Benchmark for C10H16Li4N2O10 (P-1)

### Volume
| source | value | notes |
|---|---|---|
| r²SCAN+rVV10 | 8.31 Å³/atom | calculated |
| measured | 9.04 Å³/atom | 295 K, diffraction |